CeNi2Si2 (I4/mmm): calculated and measured properties

### Volume
| source | value | notes |
|---|---|---|
| DFT (PBEsol) | 15.01 Å³/atom | calculated |
| SevenNet-0 (machine-learned potential) | 15.48 Å³/atom | calculated |
| PET-OMat-S (machine-learned potential) | 15.47 Å³/atom | calculated |
| r2SCAN meta-GGA | 15.36 Å³/atom | calculated |
| MACE-MPA-0 (machine-learned potential) | 15.61 Å³/atom | calculated |
| DFT (PBE) | 15.55 Å³/atom | calculated |
| expt. | 15.49 Å³/atom | diffraction |

### Lattice constant a
| source | value | notes |
|---|---|---|
| r2SCAN meta-GGA | 4.017 Å | calculated |
| DFT (PBEsol) | 3.991 Å | calculated |
| expt. | 4.026 Å | diffraction |
| expt. | 4.035 Å | diffraction |
| expt. | 4.036 Å | polycrystal, Guinier powder X-ray diffraction |

### Lattice constant c
| source | value | notes |
|---|---|---|
| DFT (PBEsol) | 9.422 Å | calculated |
| r2SCAN meta-GGA | 9.47 Å | calculated |
| expt. | 9.58 Å | diffraction |
| expt. | 9.556 Å | diffraction |

### Band gap
| source | value | notes |
|---|---|---|
| HSE06 hybrid DFT | 0.00 eV | calculated |
| HISS | 0.00 eV | calculated |
| DFT-LDA | 0.00 eV | calculated |
| WC | 0.00 eV | calculated |
| r2SCAN meta-GGA | 0.00 eV | calculated |
| PBEsol+SOC | 0.00 eV | calculated |
| PW91 | 0.00 eV | calculated |
| DFT (PBEsol) | 0.00 eV | calculated |
| MS2 | 0.00 eV | calculated |
| DFT (PBE) | 0.00 eV | calculated |
| expt. | 0 eV | a metal, no gap |